Simulation summary

We ran PET-OMat-S (machine-learned potential) on trigonal Ga2ScN3 [P3m1] and found that its volume is 12.7 Å³ per atom.

When NbSiCSn [P3m1] is calculated with LDA, the enthalpy of formation is 0.48 eV atom⁻¹.

We ran GGA-PBE on cubic Al16Co7Mn6 [Fm-3m] and found that its volume is 13.4 Å³ per atom.

When tetragonal ordered FeS0.25Te0.75 [I4mm] (at 6 GPa) is calculated with LDA, the density of states within about 0.2 eV of the Fermi energy is 0.912 states/eV per atom, the electron spin polarization in an energy window around E_F is -20.75 % and the maximum spin magnetic moment on a single atom is 1.690 Bohr magnetons.

We ran HSE06@PBE on a sheet of Hf2N2ClBr and found that its computed bandgap energy is 3.31 eV.

We ran HSE06@PBE on AsTaBr8 [P2/m] and found that its computed minimum direct band gap is 1.340 eV.

We ran r²SCAN on Ag3CuPd2Sn2 [Amm2] (remark: doubtful) and found that its density of states within about 0.2 eV of the Fermi energy is 0.324 states/eV per atom.

In experiments on unstrained Pd5La (P6/mmm), the volume is 17.97 Å³/atom (diffraction). We ran r²SCAN on hexagonal Pd5La [P6/mmm] (-3% biaxial strain in the (0001) plane) and found that its volume is 17.8 Å³ per atom.